| crystal | symmetry | lab value | functional | result |
|---|---|---|---|---|
| Ni2GaAs | Pmn21, no. 31 | - | MACE-MPA-0 (machine-learned potential) | GH 42.89 GPa; Young's modulus E in the Hill approximation 114.0 GPa |
| Al3GaPAs2Sb | Cm | - | MACE-MPA-0 (machine-learned potential) | GH 32.19 GPa; Young's modulus E in the Hill approximation 83.95 GPa; maximum zone-centre phonon frequency ω_max of the modelled cell 371.1 cm^-1; mixing enthalpy with respect to Cm Ga4PAs2Sb and Cm Al4PAs2Sb 2.805 meV atom⁻¹ |
| Sn5SiGe6 | P31m, no. 157 | - | PET-MAD-S 1.6 (machine-learned potential) | GH 31.60 GPa; Young's modulus E in the Hill approximation 79.26 GPa; maximum zone-centre phonon frequency ω_max of the modelled cell 357.4 cm^-1; mixing enthalpy with respect to P63mc SiGe and P63mc SnGe 12.89 meV atom⁻¹; polycrystalline Poisson's ratio ν (Hill average) 0.254; empirically predicted hardness HV 4.772 GPa |
| L12 PdPt3 | - | - | DFT-PBE | GH 59.63 GPa; Young's modulus E in the Hill approximation 164.7 GPa; maximum zone-centre phonon frequency ω_max of the modelled cell 196.3 cm^-1; mixing enthalpy (reference states: Pd and Pt, both in space group Fm-3m) -26.03 meV atom⁻¹; polycrystalline Poisson's ratio ν (Hill average) 0.381; longitudinal sound velocity vl (polycrystalline) 4.085 km s⁻¹ |
| ZrSnS4 | P2/m, no. 10 | - | PBE+D3(BJ) | GH 22.21 GPa; Young's modulus E in the Hill approximation 55.65 GPa; polycrystalline Poisson's ratio ν (Hill average) 0.252 |
| Y3BiCl12 | Im-3m, no. 229 | - | DFT (LDA) | GH 16.61 GPa; Young's modulus E in the Hill approximation 44.13 GPa; maximum zone-centre phonon frequency ω_max of the modelled cell 354.8 cm^-1; polycrystalline Poisson's ratio ν (Hill average) 0.328 |
| HfTiSn2S8 | C2/m | - | PET-OMat-S+D3(BJ) (machine-learned potential) | GH 27.80 GPa; Young's modulus E in the Hill approximation 69.41 GPa; maximum zone-centre phonon frequency ω_max of the modelled cell 335.0 cm^-1; mixing enthalpy with respect to Imma TiSnS4 and Imma HfSnS4 3.172 meV atom⁻¹ |
| Hf2GeSiO8 | C2/m | - | MACE-MPA-0 (machine-learned potential) | GH 115.7 GPa; Young's modulus E in the Hill approximation 293.8 GPa; maximum zone-centre phonon frequency ω_max of the modelled cell 801.8 cm^-1; polycrystalline Poisson's ratio ν (Hill average) 0.270; longitudinal sound velocity vl (polycrystalline) 6.951 km s⁻¹; transverse sound velocity vt of the polycrystalline aggregate 3.903 km s⁻¹ |
| HfZr4N5 | R-3m, no. 166 | - | PET-OMat-S (machine-learned potential) | GH 130.3 GPa; Young's modulus E in the Hill approximation 330.7 GPa; C11 403.4 GPa; C12 143.3 GPa; C13 170.8 GPa; C33 371.8 GPa |
| Li2TaNbO6 | R-3, no. 148 | - | SevenNet-0 (machine-learned potential) | GH 81.18 GPa; Young's modulus E in the Hill approximation 200.5 GPa; C11 227.0 GPa; C12 47.60 GPa; C13 89.35 GPa; C33 235.0 GPa |
| L10 PdPt | P4/mmm, no. 123 | - | EAM (force field) | GH 63.99 GPa; Young's modulus E in the Hill approximation 177.9 GPa; mixing enthalpy (reference states: Pt and Pd, both in space group Fm-3m) 12.12 meV atom⁻¹; polycrystalline Poisson's ratio ν (Hill average) 0.390; longitudinal sound velocity vl (polycrystalline) 4.566 km s⁻¹; transverse sound velocity vt of the polycrystalline aggregate 1.942 km s⁻¹ |
| Fe2PtNi | Pmmm, no. 47 | - | PET-OMat-S (machine-learned potential) | GH 84.36 GPa; Young's modulus E in the Hill approximation 218.4 GPa |
| normal spinel Zn2SnO4 | - | - | MACE-MPA-0 (machine-learned potential) | GH 48.62 GPa; Young's modulus E in the Hill approximation 131.9 GPa; C11 189.6 GPa; C12 134.1 GPa; C44 70.81 GPa; polycrystalline Poisson's ratio ν (Hill average) 0.356 |
| Pd2SiGe | Pmc21 | - | PET-MAD-S 1.6 (machine-learned potential) | GH 57.12 GPa; Young's modulus E in the Hill approximation 149.9 GPa; maximum zone-centre phonon frequency ω_max of the modelled cell 333.0 cm^-1; mixing enthalpy with respect to Pnma PdSi and Pnma PdGe 16.25 meV atom⁻¹; polycrystalline Poisson's ratio ν (Hill average) 0.313; longitudinal sound velocity vl (polycrystalline) 4.994 km s⁻¹ |
| MgIn2SnN4 | Pm | - | MACE-MPA-0 (machine-learned potential) | GH 55.86 GPa; Young's modulus E in the Hill approximation 145.6 GPa; maximum zone-centre phonon frequency ω_max of the modelled cell 599.9 cm^-1 |
| Ta4Ti2NbVB8 | C2/m, no. 12 | - | PET-OMat-S (machine-learned potential) | GH 120.0 GPa; Young's modulus E in the Hill approximation 305.1 GPa; maximum zone-centre phonon frequency ω_max of the modelled cell 689.0 cm^-1; mixing enthalpy with respect to P2/m Ta2TiVB4 and P2/m Ta2TiNbB4 4.789 meV atom⁻¹ |
| ScAlO3 | R-3, no. 148 | ScAlO3 (perovskite, Pnma): shear modulus 140 GPa (isotropic aggregate) | DFT (LDA) | GH 105.2 GPa; Young's modulus E in the Hill approximation 272.8 GPa; C11 387.7 GPa; C12 184.9 GPa; C13 134.0 GPa |
| rock-salt PbSe | Fm-3m | shear modulus 25.3 GPa (300 K, ultrasonic pulse-echo), Young's modulus 65.2 GPa (300 K, from measured sound speeds, ultrasonic pulse-echo), C11 123.7 GPa (rock salt, 298 K), C12 19.3 GPa (rock salt, 298 K), C44 15.9 GPa (300 K), Poisson's ratio 0.28 | DFT (LDA) | GH 31.81 GPa; Young's modulus E in the Hill approximation 81.02 GPa; C11 151.5 GPa; C12 13.75 GPa; C44 17.84 GPa; polycrystalline Poisson's ratio ν (Hill average) 0.274 |
| Hg3ZnSe2Te2 | Cm, no. 8 | - | DFT-PBEsol | GH 15.94 GPa; Young's modulus E in the Hill approximation 43.07 GPa; polycrystalline Poisson's ratio ν (Hill average) 0.351; longitudinal sound velocity vl (polycrystalline) 3.035 km s⁻¹; transverse sound velocity vt of the polycrystalline aggregate 1.456 km s⁻¹; Debye temperature ΘD from the average sound velocity 157.2 K |
| WSiC2 | P63mc, no. 186 | - | PET-MAD-S 1.6 (machine-learned potential) | GH 110.2 GPa; Young's modulus E in the Hill approximation 286.8 GPa; C11 394.1 GPa; C12 151.5 GPa; C13 142.4 GPa; C33 513.8 GPa |
| YLuCl6 | C2, no. 5 | - | PET-OMAD-S+D3(BJ) (machine-learned potential) | GH 7.26 GPa; Young's modulus E in the Hill approximation 18.00 GPa; maximum zone-centre phonon frequency ω_max of the modelled cell 261.9 cm^-1 |
| Hf2Te2H3F | Fmmm | - | PET-MAD-S 1.6 (machine-learned potential) | GH 26.81 GPa; Young's modulus E in the Hill approximation 69.79 GPa; maximum zone-centre phonon frequency ω_max of the modelled cell 1824 cm^-1; polycrystalline Poisson's ratio ν (Hill average) 0.301; longitudinal sound velocity vl (polycrystalline) 3.978 km s⁻¹; transverse sound velocity vt of the polycrystalline aggregate 2.121 km s⁻¹ |
| Zr6CO | P312, no. 149 | - | MACE-MPA-0 (machine-learned potential) | GH 49.47 GPa; Young's modulus E in the Hill approximation 131.1 GPa; maximum zone-centre phonon frequency ω_max of the modelled cell 457.4 cm^-1; mixing enthalpy with respect to P6322 Zr3O and P6322 Zr3C 0.821 meV atom⁻¹; polycrystalline Poisson's ratio ν (Hill average) 0.325; longitudinal sound velocity vl (polycrystalline) 5.457 km s⁻¹ |
| Na2LiAgCl4 | R-3m, no. 166 | - | PET-OMat-S (machine-learned potential) | GH 9.92 GPa; Young's modulus E in the Hill approximation 26.62 GPa; C11 41.03 GPa; C12 21.70 GPa; C13 20.50 GPa; C33 46.30 GPa |